Computed values

With LDA, we obtain for Rb$_{3}$AlGa$_{2}$Bi$_{3}$H$_{3}$ (R3) an average volume per atom of 25.7 Å3/atom. Calculations on TaNbP$_{2}$ (Pmm2) ((010) plane strained biaxially by -1.5%) with r2SCAN yield an average volume per atom of 15.6 Å3/atom. Calculations on SrCuGe (I4$_{1}$md) with HSEsol yield an average volume per atom of 22.5 Å3/atom. With MS0, we obtain for CaYPt2 (P4/mmm) an average volume per atom of 21.2 Å3/atom. With LAK, we obtain for α-elemental tin an average volume per atom of 38.0 Å3/atom. When Sn (Fd-3m) is measured, the volume is 34.19 Å³/atom (diffraction). Calculations on BaPdLiGa (R3m) with PBEsol yield an average volume per atom of 23.6 Å3/atom. With SevenNet-l3i5 (machine-learned potential), we obtain for Rb$_{2}$PdCuCl$_{6}$ (Fm$\bar{3}$m) an average volume per atom of 24.5 Å3/atom. With r2SCAN+rVV10, we obtain for KCoO$_{2}$ (P4/nmm) ((001) plane strained biaxially by +1%) (remark: not the ground state) an average volume per atom of 14.3 Å3/atom. Experimentally, unstrained KCoO2 (P4/nmm) has a volume of 14.36 Å³/atom (diffraction). Calculations on SrLaAu2Ga2 (P-3m1) with MACE-MPA-0 (machine-learned potential) yield an average volume per atom of 24.9 Å3/atom. Calculations on MoRuSi (I4mm) with TM yield an average volume per atom of 13.5 Å3/atom. Calculations on Na$_{2}$SiSeO$_{6}$ (R3) with r2SCAN+D4 yield an average volume per atom of 10.4 Å3/atom. With PBEsol, we obtain for molybdenum mononitride (P6$_{3}$/mmc) an average volume per atom of 9.8 Å3/atom. Measurements on MoN (P63mc) find a volume of 10.01 Å³/atom (diffraction). With LDA, we obtain for Sn2PtS3Se3 (P3m1) (-1.2% uniaxial strain along [0001]) (remark: doubtful: it relaxed to a cell whose proportions differ from the given one's by over 8%) an average volume per atom of 21.2 Å3/atom. Calculations on Ti$_{2}$Ag$_{2}$InGa (P$\bar{6}$m2) with r2SCAN yield an average volume per atom of 17.5 Å3/atom. With rVV10, we obtain for TiNbS (P4/nmm) an average volume per atom of 17.3 Å3/atom. With MACE-MPA-0 (machine-learned potential), we obtain for MnAg$_{2}$AuS$_{4}$ (I$\bar{4}$2m) ((001) plane strained biaxially by -0.5%) an average volume per atom of 22.2 Å3/atom. With PET-MAD-S 1.6+D3(BJ) (machine-learned potential), we obtain for CuAgZnSiSe4 (I-4) an average volume per atom of 22.2 Å3/atom. With LDA, we obtain for InGaSb$_{2}$ (R3m) an average volume per atom of 30.8 Å3/atom. Calculations on Sr2NiCuSb2 (P-6m2) (+2.4% biaxial strain in the (0001) plane) with LDA yield an average volume per atom of 24.6 Å3/atom. With r2SCAN, we obtain for Ba$_{4}$Mg$_{2}$BiAsSb$_{2}$ (Pm) an average volume per atom of 37.2 Å3/atom. With PBEsol, we obtain for Ag$_{2}$YGaSe$_{4}$ (I$\bar{4}$) an average volume per atom of 26.7 Å3/atom. Calculations on MgBeGeSiAs$_{4}$ (I$\bar{4}$) with r2SCAN yield an average volume per atom of 21.7 Å3/atom. Calculations on CaTa2O6 (C2/m) with MACE-MPA-0 (machine-learned potential) yield an average volume per atom of 14.2 Å3/atom. As measured, CaTa2O6 (Pnma) has a volume of 12.41 Å³/atom (diffraction). Calculations on InSb3STeSe4 (Cm) with r2SCAN+D3(BJ) yield an average volume per atom of 27.8 Å3/atom.